Computed values

| crystal | symmetry | case | method | remark | result | observed |
|---|---|---|---|---|---|---|
| tetragonal barium dioxide | I4/mmm, #139 | - | revPBE | of the electrons alone, at long wavelengths | refraction index 1.86; birefringence magnitude 0.0235 | refractive index 1.775 (at 589 nm, middle principal value) |
| lacunar spinel GaNb<sub>4</sub>S<sub>8</sub> | - | - | r²SCAN0 | - | magnetic moment per atom 0.38 μB/atom | - |
| magnesium monosulfide | F-43m, #216 | - | BEEF-vdW | - | E<sub>f</sub> -1.49 eV per atom | MgS (Fm-3m): formation enthalpy -347 kJ/mol (298 K) |
| C15 LaRh2 | Fd-3m | - | MS2 | - | E<sub>f</sub> -0.66 eV per atom | - |
| spinel manganous ferrite | Fd-3m, #227 | - | HSEsol | - | elastic modulus C<sub>33</sub> 246 GPa; elastic modulus C<sub>44</sub> 90.3 GPa; elastic modulus C<sub>66</sub> 90.3 GPa | - |
| Sr<sub>3</sub>Cu<sub>2</sub>Sc<sub>2</sub>O<sub>5</sub>S<sub>2</sub> | I4/mmm, #139 | - | HSE06+D3 | - | lattice constant a 4.030 Å; unit-cell parameter c 25.325 Å | a = 4.07, c = 26.02 Å (powder X-ray diffraction) |
| CsDyCdSe<sub>3</sub> | Cmcm, #63 | on the r2SCAN+rVV10 structure | LC-ωPBE | 4f levels left out | theoretical E<sub>g</sub> 7.75 eV | band gap 2.57 eV (single crystal, (010) face) |
| potassium mercuricyanide | Fd-3m, #227 | - | DFT-PBEsol | - | isotropic shear modulus 3.32 GPa; Young's modulus of a randomly oriented polycrystal 9.32 GPa; isotropic Poisson's ratio 0.403; elastic modulus C<sub>11</sub> 22.0 GPa; elastic modulus C<sub>12</sub> 13.1 GPa; elastic modulus C<sub>13</sub> 13.1 GPa | - |